## ordered In0.5Al0.5N (R-3m)
GLLB-SC results
calculated minimum direct band gap: 3.585 eV
experiment: In0.5Al0.5N (alloy, wurtzite, P63mc): optical gap 2.56 eV (film, sputtered on sapphire, degenerate n-type 10^20-10^21 cm-3, Burstein-Moss shifted)

## w-AlN
TPSS results
calculated minimum direct band gap: 4.146 eV
experiment: band gap 6.0 eV (direct)

## zinc-blende GaP (F-43m)
PBE results
calculated minimum direct band gap: 1.902 eV
experiment: smallest direct gap 2.74 eV (gap at the Γ point)

## O3-NaRhO2 (R-3m)
PBEsol results
calculated minimum direct band gap: 1.349 eV
experiment: band gap 1.8 eV (298 K, UV-vis diffuse reflectance)

## B2NAs (P-4m2), -1.5% uniaxial strain along [110]
GFN1-xTB (tight binding) results
calculated minimum direct band gap: 2.261 eV

## zincite (ZnO), at a pressure of 5 GPa
GW (G0W0@PBE) results
calculated minimum direct band gap: 1.881 eV
experiment: ZnO (wurtzite, P63mc) at ambient pressure: band gap 3.2 eV

## rock-salt NaCl (Fm-3m), at 4 GPa
GW (G0W0@PBE) results
calculated minimum direct band gap: 8.556 eV
experiment: NaCl (NaCl structure, Fm-3m) at ambient pressure: band gap 8.5 eV (approximate value)

## antifluorite Na2Se, at a pressure of 2 GPa
GW (G0W0@PBE) results
calculated minimum direct band gap: 3.896 eV

## rock-salt MgO, under +4.5% shear between [110] and [001]
GW (G0W0@PBE) results
calculated minimum direct band gap: 6.961 eV
experiment: unstrained MgO (rock salt, Fm-3m): band gap 7.7 eV

## ScCaGeH (P3m1), same cell size and shape as CaGaGeH
HSE06 results
calculated minimum direct band gap: 1.958 eV

## Mg2CaAs2 (P-3m1), at a pressure of 1 GPa
GW (G0W0@PBE) results
calculated minimum direct band gap: 2.556 eV

## SrAs2O6 (P-31m)
PBE0@PBE results
calculated minimum direct band gap: 6.386 eV

## wurtzite CdSe
GLLB-SC results
calculated minimum direct band gap: 1.520 eV
experiment: band gap 1.74 eV (hexagonal)

## zinc-blende BeTe
GW (G0W0@PBEsol) results
calculated minimum direct band gap: 4.582 eV
experiment: smallest direct gap 4.1 eV (zinc blende, 300 K, optical reflection)

## TlCl (Fm-3m)
TASK results
calculated minimum direct band gap: 4.246 eV
experiment: TlCl (Pm-3m): smallest direct gap 3.42 eV

## layered LiCoO2 (R-3m), at 6 GPa
HSE06 results
calculated minimum direct band gap: 4.211 eV

## hexagonal diamond Si (P63/mmc), +0.8% uniaxial strain along [11-20]
GW (G0W0@PBE) results
calculated minimum direct band gap: 1.546 eV
experiment: unstrained Si (phase not stated): smallest direct gap 3.4 eV (4.2 K, at Γ point)

## ordered Cd0.5Zn0.5Te (P3m1)
B3PW91 results
calculated minimum direct band gap: 1.849 eV

## fluorite-type SrCl2, -4.5% uniaxial deformation along [111]
HSE06@PBE results
calculated minimum direct band gap: 6.853 eV
experiment: unstrained SrCl2 (Fm-3m): band gap 7.5 eV

## TiPbO3 (P4mm)
PW91 results
calculated minimum direct band gap: 2.234 eV

## half-Heusler PtScSb (F-43m)
HSE06 results
calculated minimum direct band gap: 1.435 eV

## fergusonite LaNbO4 (C2/c)
HSE06@PBE results
calculated minimum direct band gap: 5.785 eV
experiment: band gap 4.35 eV (monoclinic fergusonite, powder, UV-vis diffuse reflectance)

## carobbiite (KF), (001) plane strained biaxially by -1%
rSCAN results
calculated minimum direct band gap: 6.962 eV
experiment: unstrained KF (Fm-3m): band gap 11.0 eV

## wurtzite GaN, +1.6% biaxial (11-20) strain at constant perpendicular cell length
HSE06@PBE results
calculated minimum direct band gap: 2.859 eV
experiment: unstrained GaN (2H, P63mc): band gap 3.4 eV

## Zn2HgS3 (I-4m2)
LDA results
calculated minimum direct band gap: 0.767 eV

## rock-salt CaS, +2.4% uniaxial deformation along [001]
GW (G0W0@PBE) results
calculated minimum direct band gap: 4.964 eV
experiment: unstrained CaS (Fm-3m): smallest direct gap 5.34 eV

## ordered In0.5Al0.5P (P-4m2)
HSE06@PBE results
calculated minimum direct band gap: 2.526 eV
experiment: In0.5Al0.5P (zincblende random alloy, F-43m): smallest direct gap 2.6 eV (film, low-temperature optical absorption)

## NaSbF6 (Fm-3m), +1.5% uniaxial deformation along [111]
TPSS results
calculated minimum direct band gap: 5.284 eV

## NaCl-type CaTe, at a pressure of 8 GPa
LDA results
calculated minimum direct band gap: 2.177 eV

## ZnLiPS4 (I-4)
LDA results
calculated minimum direct band gap: 2.923 eV

## rhombohedral AlLaO3, at a pressure of 8 GPa
LDA (VWN) results
calculated minimum direct band gap: 3.893 eV
experiment: AlLaO3 (perovskite, R-3c) at ambient pressure: band gap 5.6 eV

## double perovskite NbInBa2O6
r²SCAN results
calculated minimum direct band gap: 4.082 eV